{"formula": "LaPt2Si2", "sg": "P4/nmm", "xc": "r²SCAN", "bulk elastic modulus [GPa]": 152}
{"formula": "MoN", "sg": "P63/mmc", "xc": "r²SCAN", "bulk elastic modulus [GPa]": 372, "experimental value": "MoN (P63mc): bulk modulus 345 GPa (powder, synchrotron X-ray diffraction in a diamond anvil cell)"}
{"formula": "ScTi4N5", "sg": "Immm", "xc": "r²SCAN", "bulk elastic modulus [GPa]": 277}
{"formula": "TlCuSe2", "sg": "I-42d", "xc": "GGA-PBEsol", "bulk elastic modulus [GPa]": 57}
{"formula": "ScMo2O6", "sg": "P4_2/mnm", "xc": "r²SCAN", "bulk elastic modulus [GPa]": 232}
{"formula": "Sc2TeO6", "sg": "P321", "xc": "r²SCAN", "bulk elastic modulus [GPa]": 168}
{"formula": "B19 MoRh", "xc": "r²SCAN", "bulk elastic modulus [GPa]": 287}
{"formula": "Li2MgCl4", "sg": "Imma", "xc": "r2SCAN+rVV10", "bulk elastic modulus [GPa]": 34}
{"formula": "BaMoTeO5F2", "sg": "P2_1/c", "xc": "r²SCAN", "bulk elastic modulus [GPa]": 40}
{"formula": "Li3Co2FeO6", "sg": "C2/m", "xc": "r2SCAN+U", "bulk elastic modulus [GPa]": 157}
{"formula": "MnGe2Se4", "sg": "R-3m", "xc": "r2SCAN+rVV10", "bulk elastic modulus [GPa]": 42}
{"formula": "Li6Ti2O7", "sg": "C2/c", "xc": "r²SCAN", "bulk elastic modulus [GPa]": 123}